Calculated properties

Formula	Space group	System	lab value	Method	Volume [Å³/atom]
La4IrZn3	P4/mmm	-	-	HSE06	25.7
Cu3GaS4	I-42m	-	-	HSE06	18.2
cubic NbRhCu4	F-43m, cubic	external pressure of 9 GPa	-	PET-MAD-S 1.6 (machine-learned potential)	12.1
tetragonal AlHf4N4	I4/m, tetragonal	external pressure of 16 GPa	-	MACE-MPA-0 (machine-learned potential)	11.5
trigonal Mo3RuN4	P-3m1, trigonal	-	-	r2SCAN	10.0
Sc4CS3	I4/mmm	-	-	PBEsol	16.0
cubic MgRuIrAl	F-43m, cubic	-	-	r2SCAN	13.9
orthorhombic Rh2InSn3	Fmm2, orthorhombic	-	-	PBEsol	19.3
tetragonal AgCuAl2Se4	I-42m, tetragonal	-	-	PET-OMAD-S (machine-learned potential)	22.6
tetragonal Ti4RuCu	P4/mmm, tetragonal	-	-	optPBE-vdW	15.6
trigonal ordered Ga0.5In0.5As0.5Sb0.5	P3m1, trigonal	-	-	LDA	27.8
marcasite-type RuSb2	Pnnm	-	volume = 21.05 Å³/atom (diffraction)	LDA	20.5
hexagonal SrPdAs	P63/mmc, hexagonal	-	-	r2SCAN+SOC	23.7
rhombohedral Cs2RbMg3H9	R-3m, rhombohedral	uniaxial strain ε = -3% along [11-20]	-	HSE06	15.9
cubic ScAgZn2	F-43m, cubic	-	-	MACE-MPA-0 (machine-learned potential)	17.1
HfTaWMo	Cmm2	-	-	HSE06	17.4
trigonal ordered W0.5Mo0.5SiC2	P3m1, trigonal	-	-	PET-OMat-S (machine-learned potential)	11.6
YWN3	Pmc21	-	-	PBEsol	12.7
InAl3P4	P3m1	-	-	r2SCAN	21.8
orthorhombic Cs2KNaOAt2	Immm, orthorhombic	-	-	HSE12s+SOC	40.3
orthorhombic ordered Ga0.75Al0.25P0.25As0.75	Pmm2, orthorhombic	uniaxial strain ε = +1.5% along [010]	-	PBEsol	22.2
orthorhombic TiV	Imma, orthorhombic	-	-	r2SCAN	15.2
ScHfZr2	P4/mmm	-	-	HISS+SOC	23.7
orthorhombic cesium peroxide	Cmce, orthorhombic	uniaxial strain ε = +1.5% along [010]	unstrained CsO (Immm): volume = 26.11 Å³/atom (diffraction)	PET-MAD-S 1.6 (machine-learned potential)	26.4
monoclinic W3SiGe5	C2, monoclinic	-	-	PBEsol	14.7
tetragonal In2BP3	I-4m2, tetragonal	-	-	PBEsol	20.1
orthorhombic SrPtO3	Imma, orthorhombic	-1% isotropic strain within the (100) plane	-	PBEsol	12.2
tetragonal NaAgZnSnS4	I-4, tetragonal	-	-	r2SCAN+D3(BJ)+SOC	23.3
orthorhombic LaCo2SbAs	Fmm2, orthorhombic	-	-	r2SCAN	18.8
stannite Cu2CdSnS4	I-42m	-	-	PBE0	21.5
tetragonal TaNbGe	I4mm, tetragonal	-	-	PBEsol	16.7
B2 MgSc	Pm-3m, cubic	-	-	r2SCAN-L	22.8